Calculated properties

Formula, Space group, System, Method, Remark, Result, experimental value
ZrGe2 (zirconium digermanide), No. 63, -, PBEsol, -, E_form -0.70 eV/atom, -
ZnCdAl2Br8, No. 1, on the lattice of ZnCdAl2Cl8, optB88-vdW, -, calculated minimum direct band gap 3.013 eV, -
Ta3Ge5As, No. 5, -, PET-OMat-S (machine-learned potential), -, K_0 149 GPa, -
Nb6Mo3W, Amm2, -, PBEsol, -, K_0 224 GPa, -
Sc2AlN3, Pmmm, -, PBEsol, -, E_form -1.74 eV/atom, -
MgP4 (magnesium tetraphosphide), No. 14, -, PBEsol, -, volume per atom 19.3 Å³ per atom, volume = 19.46 Å³/atom (diffraction)
Ti3ZnN, No. 221, -, r2SCAN, -, lattice parameter a 4.086 Å; crystal density 5.428 g/cm^3; mean nearest-neighbour (NN) spacing 2.212 Å, -
AgCuZnSiTe4, No. 82, -, EV93, -, electron effective mass m* 0.09 m_0, -
Sr2SnO2Se2, No. 12, -, r2SCAN, -, E_form -2.10 eV/atom, -
Zr2NiP, No. 38, -, LDA, -, DOS within ~0.2 eV of E_F 0.801 states/eV per atom; avg. Fermi velocity v_F 2.662 10⁵ m/s, -
Ta3W4Mo, No. 25, -, PBEsol, without LO-TO splitting, ω_max(Γ) 252 cm⁻¹, -
YSeF (yttrium fluoroselenide), No. 194, -, PET-MAD-S 1.6 (machine-learned potential), -, "directionally averaged lattice thermal conductivity κ_L at room temperature 4.499 W m-1 K-1; in-plane (⊥ c) lattice thermal conductivity at room temperature 4.277 W m-1 K-1; κ_L,c(300 K) 4.943 W m-1 K-1; Tr(κ_L)/3 at room temperature with zero isotopic mass variance 4.591 W m-1 K-1", -
Pb2CdS3, Immm, +3% biaxial strain in the (001) plane, DD-RSH-CAM, -, calculated energy band gap 1.13 eV, -
Sr2IrGe, No. 38, -, PBEsol, -, Hill-averaged Poisson ratio 0.308; polycrystalline longitudinal elastic wave velocity v_l 3.286 km/s; transverse elastic wave velocity in the polycrystal 1.732 km/s; Debye temperature from elastic constants 191.6 K, -
AgInTeSe, I212121, -, PBEsol, -, E_form -0.28 eV/atom, -
BN, Fmm2, -, r2SCAN+rVV10, -, volume per atom 8.9 Å³ per atom, BN (F-43m): volume = 5.91 Å³/atom (diffraction)
ZnSiN2 (zinc silicon nitride), No. 160, at 6 GPa, r2SCAN+D4, -, volume per atom 10.1 Å³ per atom, -
Au2In2CuSb, R3m, -, r2SCAN, -, crystal density 10.05 g/cm^3; mean nearest-neighbour (NN) spacing 2.705 Å; lattice parameter a 4.538 Å; lattice parameter c 22.48 Å; mean bond length between the Cu site and its 4 nearest neighbours 2.779 Å, -
ZrAuZn, No. 194, -, PET-OMat-S (machine-learned potential), -, volume per atom 17.9 Å³ per atom, -
Sc4BiSb3Se4, No. 107, -, r2SCAN, -, E_form -1.23 eV/atom, -
ScPtRhIn, No. 216, -, PBEsol, -, softest optical mode frequency at q = 0 (negative if unstable) 106.8 cm⁻¹, -
Sr2IrNiO6, No. 87, -, PBEsol, without LO-TO splitting, ω_max(Γ) 704 cm⁻¹, -
PdP2 (palladium diphosphide), No. 15, -2.4% uniaxial strain along [001], r2SCAN, -, strain energy per atom 9.706 meV/atom; σ_uniaxial (tensile > 0) -7.631 GPa, -
AlBNP, No. 156, at 5 GPa, M06-2X, -, calculated minimum direct band gap 4.684 eV, -
RbY2TlSe4, No. 187, -, PBEsol, -, hole effective mass (harmonic mean over directions) 0.598 m_0; Voigt–Reuss–Hill shear modulus 23.89 GPa; Hill-averaged Young's modulus 60.15 GPa; elastic constant C11 71.98 GPa; elastic constant C12 25.79 GPa, -
zinc-blende aluminum arsenide, No. 216, -, DD-RSH-CAM, -, calculated energy band gap 2.15 eV, "band gap = 2.15 eV (zincblende, 298 K)"
AgMnInS3, No. 1, +2% biaxial strain in the (001) plane, r2SCAN, -, maximum phonon frequency at Γ (simulation cell) 333.0 cm⁻¹; largest on-site spin moment 4.314 μ_B; strain energy per atom 4.731 meV/atom; ⟨σ_∥⟩ (tension positive) 1.621 GPa, -
LaNiO4, No. 2, +2% uniaxial strain along [001], r2SCAN, doubtful: this method may have relaxed the cell to another structure than the given one; without LO-TO splitting, ω_max(Γ) 851 cm⁻¹, -
BaAsF, No. 63, "+2% biaxial strain in the (001) plane, other dimensions held", PBEsol, -, strain energy per atom 6.171 meV/atom; ⟨σ_∥⟩ (tension positive) 2.041 GPa, -
PtRh2Al4, Cmmm, -, PBEsol, -, Debye temperature from elastic constants 443.4 K, -
ScZrNi4Al2, P-6m2, -, SG4, -, calculated energy band gap 0.00 eV, -
Zr4PdAu, I422, on the lattice of Zr4PdCu, r2SCAN+SOC, -, DOS within ~0.2 eV of E_F 0.910 states/eV per atom, -